Simulation summary

Compound; Symmetry; Case; measured; Theory; Remark; Result
InGaAlSb3; P3m1, no. 156; +2.4% uniaxial deformation along [11-20]; -; MACE-MPA-0 (machine-learned potential); -; "strain energy per atom 3.238 meV per atom; uniaxial stress (+ tensile, − compressive) 1.339 GPa"
SnHf2N4; Imma, no. 74; -; -; PET-MAD-S 1.6 (machine-learned potential); -; K_0 201 GPa
InGaAlN3; P3m1, no. 156; -; -; PET-OMat-S (machine-learned potential); -; "C44 68.62 GPa; ν_VRH 0.269; Vickers hardness (empirical model) 12.42 GPa; polycrystalline P-wave velocity 6.880 km s⁻¹; speed of sound (shear waves, polycrystal) 3.867 km s⁻¹; Debye temperature derived from elastic moduli 548.3 K"
Ge2ZrSnO6; Fm-3m, no. 225; -; -; DFT (PBEsol); -; computed lowest direct bandgap 1.598 eV
Nb4CN3; P-6m2, no. 187; -; -; DFT (PBE); -; computed band gap E_g 0.00 eV
YFeNi4Se8; F-43m, no. 216; pressurized to 4.5 GPa; -; DFT (PBE); -; computed band gap E_g 0.00 eV
ordered Zr0.5Ti0.5O2; Cmmm, no. 65; +1.5% [100]/[010] shear strain; unstrained Zr0.5Ti0.5O2 (zirconium titanate, Zr/Ti disordered, Pbcn): highest zone-centre phonon = 790 cm⁻¹ (powder, Raman spectroscopy); PET-OMAD-S (machine-learned potential); without LO-TO splitting; top zone-centre optical mode 772 cm-1
Ag6CuVF12; R-3, no. 148; -; -; PBE+U; -; formation energy -1.75 eV per atom
ZrNb7N8; P2/m; -; -; WC; -; V/N 10.8 Å^3/atom
ScInO3; R32; R32 order with 88% unlike pairs; -; MACE-MPA-0 (machine-learned potential); -; K_0 164 GPa
ReSeTe; -; ultrathin sheet; -; DFT (PBEsol); -; DOS within ~0.2 eV of E_F 0.293 states/eV per atom
Co6PdNi; Pm, no. 6; biaxially strained by -3% in the (001) plane; -; EAM (force field); -; V/N 11.3 Å^3/atom
BiSbSe2Te; R3m, no. 160; biaxially strained by +2.4% in the (0001) plane; -; PBE+D3(BJ); -; lowest ω_opt(Γ) (< 0 if imaginary) 48.69 cm-1
ordered MoS0.5Te1.5; P3m1, no. 156; biaxially strained by +1% in the (0001) plane; -; rev-vdW-DF2; doubtful: the gap is so narrow that the bands may be crossed or inverted; computed lowest direct bandgap 0.486 eV
ordered In0.75Ga0.25As; Cm, no. 8; -; -; DFT (PBEsol); -; V/N 26.8 Å^3/atom
HfTi; Pm-3m; -; -; PW91; doubtful: it includes the strain energy of another functional's geometry; total energy with respect to the C2 structure 116.5 meV per atom
ordered Zr0.25Hf0.75O2; Pmm2, no. 25; -; -; DFT (PBE); doubtful; hole eff. mass (directional harmonic avg.) 2.801 m0
TaTiO4; Cmmm, no. 65; biaxially strained by +1.5% in the (100) plane; -; MACE-MPA-0 (machine-learned potential); -; V/N 11.7 Å^3/atom
RbCs4I3Br2; P4/mmm; -; -; PET-MAD-S 1.6+D3(BJ) (machine-learned potential); -; formation energy -2.07 eV per atom
Hf3TiN4; Pm-3m; +1.5% uniaxial strain along [111]; -; DFT (r2SCAN); -; "DOS within ~0.2 eV of E_F 0.376 states/eV per atom; strain energy per atom 2.490 meV per atom; uniaxial stress (+ tensile, − compressive) 5.297 GPa"
AlGa; P4/mmm; at 4 GPa; -; MACE-MPA-0 (machine-learned potential); -; lowest ω_opt(Γ) (< 0 if imaginary) 150.3 cm-1
PdCo; R-3m, no. 166; biaxially strained by -2.25% in the (0001) plane; -; MEAM (force field); not the ground state; "strain energy per atom 14.54 meV per atom; average in-plane stress (tensile positive) -8.375 GPa"
rhombohedral LaOF; R-3m; -; -; hybrid DFT (HSE06); -; computed lowest direct bandgap 6.016 eV
ordered Zr0.5Ti1.5VN3; Pmm2, no. 25; -; -; DFT (PBEsol); -; "length of lattice vector a 2.991 Å; length of lattice vector b 4.245 Å; lattice parameter c 8.967 Å; density ρ 6.137 g/cc; ⟨d_NN⟩ 2.078 Å; minimum first-shell coordination distance d_min of N 2.028 Å"